Benchmark for defect chalcopyrite ZnIn2Se4

Volume. Calculations give 27.08 Å³/atom with optB86b-vdW, 28.55 Å³/atom with MACE-MPA-0 (machine-learned potential), 26.46 Å³/atom with DFT-PBEsol, 26.72 Å³/atom with PET-OMat-S+D3(BJ) (machine-learned potential), 27.56 Å³/atom with rev-vdW-DF2, 27.46 Å³/atom with DFT-r2SCAN, 28.38 Å³/atom with DFT-PBE, 27.74 Å³/atom with DFT-HSE06, 25.54 Å³/atom with DFT (LDA), 26.53 Å³/atom with HSEsol, 26.58 Å³/atom with PBE+D3(BJ), 26.74 Å³/atom with PET-MAD-S 1.6+D3(BJ) (machine-learned potential), 26.45 Å³/atom with PET-OMAD-S (machine-learned potential) and 26.61 Å³/atom with AFQMC on the volume (with the RPA's size correction). Measurements give 26.60 Å³/atom (diffraction).

Direct gap. Calculations give 1.89 eV with HSEsol, 1.93 eV with mBJ, 1.92 eV with HSE06+D3(BJ), 2.22 eV with GW (G0W0@r2SCAN), 1.38 eV with r2SCAN+D3(BJ), 1.94 eV with DFT-HSE06, 0.79 eV with PBEsol+D3(BJ)+SOC, 0.98 eV with optB88-vdW, 0.98 eV with DFT-PBE, 0.80 eV with DFT (LDA), 0.93 eV with DFT-PBEsol, 1.49 eV with DFT-r2SCAN, 0.93 eV with PBEsol+D3 and 0.97 eV with PBE+D3(BJ). Experiment gives 1.82 eV (smallest direct gap, thiogallate, 300 K, optical).

Density. Calculations give 5.105 g/cm³ with DFT-PBE, 5.46 g/cm³ with HSEsol, 5.35 g/cm³ with optB86b-vdW, 5.41 g/cm³ with r2SCAN+rVV10, 5.22 g/cm³ with DFT-HSE06, 5.3 g/cm³ with r2SCANh, 5.277 g/cm³ with DFT-r2SCAN and 5.477 g/cm³ with DFT-PBEsol. In the lab it is 5.44 g/cm³ (defect chalcopyrite).

Band gap. Calculations give 0.85 eV with DFT (LDA), 0.98 eV with DFT-PBE, 1.95 eV with DFT-HSE06, 1.96 eV with GLLB-SC, 0.92 eV with DFT-PBEsol, 1.97 eV with mBJ, 1.70 eV with HSE06@PBE, 2.34 eV with evGW0, 1.72 eV with HSE03, 0.88 eV with optB86b-vdW, 2.02 eV with r2SCANh, 1.50 eV with DFT-r2SCAN, 2.22 eV with GW (G0W0@r2SCAN) and 0.94 eV with PBE+D4. Measurements give 1.82 eV and 1.74 eV (thiogallate, 300 K, indirect, optical).

Lattice constant c. Calculations give 11.64 Å with DFT-r2SCAN, 11.48 Å with DFT-PBEsol and 11.77 Å with DFT-PBE. In the lab it is 11.42 Å (defect chalcopyrite, 298 K) and 11.4 Å (defect chalcopyrite, 298 K).

Lattice constant a. Calculations give 5.81 Å with DFT-PBE, 5.748 Å with DFT-r2SCAN and 5.675 Å with DFT-PBEsol. Experiment gives 5.711 Å (defect chalcopyrite, 298 K).